DFT results

## Mn2IrCo2PdGa2 (P-4m2)
r2SCAN meta-GGA results
length of lattice vector a: 4.209 angstrom
c-axis lattice parameter: 5.909 angstrom
calculated density: 10.56 g/cc
average nearest-neighbor distance: 2.566 angstrom

## WHfS4 (P-6m2)
DFT-LDA results
formation energy: -1.19 eV atom⁻¹

## PtMoS4 (C2/m)
r²SCAN+rVV10 results
formation energy: -0.48 eV atom⁻¹

## Ca2RhZnO6 (C2/m), external pressure of 2.5 GPa
r2SCAN meta-GGA results
first-shell Rh bond distance (max.): 1.921 angstrom
relative volume change: -1.614 %

## hexagonal close-packed Lu, +1.5% [11-20] uniaxial strain, lateral dimensions fixed
r2SCAN meta-GGA results
calculated band-gap energy: 0.00 eV
experimental value: unstrained Lu (P63/mmc): band gap = 0 eV (a metal, no gap)

## WNi3 (P4/mmm)
TPSS results
near-Fermi-level density of states (DOS, window half-width ≈ 0.2 eV): 1.367 states/eV per atom
average band velocity magnitude at E_F: 2.469 10⁵ m/s

## Zr5Au4Co (P4/mmm)
vdW-DF results
spin polarization near the Fermi level: 2.29 %
maximum spin magnetic moment on a single atom: 0.777 μB

## CsRb2Ag3As2 (R-3m), -4.5% (0001) biaxial strain, out-of-plane dimension fixed
TASK results
hole effective mass m_h* harmonically averaged over directions: 0.618 mₑ

## KLaFeCl6 (P312), in the KYFeCl6 lattice
r2SCAN meta-GGA results
average nearest-neighbor distance: 2.569 angstrom
mean distance between the lanthanum site and the 6 closest atoms: 2.769 angstrom

## ordered Ba0.5Ca0.5O (P4/mmm)
DFT (PBEsol) results
calculated E_g (direct): 1.922 eV

## Y5O7 (C2/m)
r2SCAN meta-GGA results
average volume per atom: 13.7 Å³ per atom

## ordered AlAs0.25Sb0.75 (Amm2)
AM05 results
remark: doubtful: it includes the strain energy of another functional's geometry
relative energy vs. I-42m ordering: 11.80 meV per atom

## LaI3, freestanding sheet
DFT (PBEsol) results
hole effective mass m_h* harmonically averaged over directions: 0.450 mₑ

## IrCoRhAl4 (Amm2)
r2SCAN meta-GGA results
near-Fermi-level density of states (DOS, window half-width ≈ 0.2 eV): 0.381 states/eV per atom

## CeRu2CP (Cmcm)
PET-OMat-S (machine-learned potential) results
average volume per atom: 15.1 Å³ per atom

## Ca4N2Se (Cmcm), external pressure of 20 GPa
vdW-DF2 results
calculated E_g (direct): 1.269 eV

## PuGa (I4/mmm)
r2SCAN meta-GGA results
formation energy: -0.56 eV atom⁻¹

## TeAsBr (P3m1)
rev-vdW-DF2 results
remark: without LO-TO splitting
highest optical phonon frequency at Γ: 228 cm^-1

## Zr2Ir2Cu (C2/c), in the Zr2Co2Cu lattice
HSE06 hybrid DFT results
calculated band-gap energy: 0.00 eV

## MoSe2 (Pa-3)
r²SCAN+SOC results
magnetic moment per atom: 0.68 μB/atom

## MgTaPtAu (P4mm)
PET-OMat-S (machine-learned potential) results
formation energy: -0.51 eV atom⁻¹

## Li2GeS3 (Imm2)
r2SCAN meta-GGA results
electron effective mass: 0.43 mₑ

## Co2FePd (P4/nmm)
DFT-LDA results
remark: without LO-TO splitting
highest optical phonon frequency at Γ: 282 cm^-1

## Fe3Pt2Pd3 (P-4m2), in the Fe3Pt2Ni3 lattice
revTPSS results
magnetic moment per atom: 1.30 μB/atom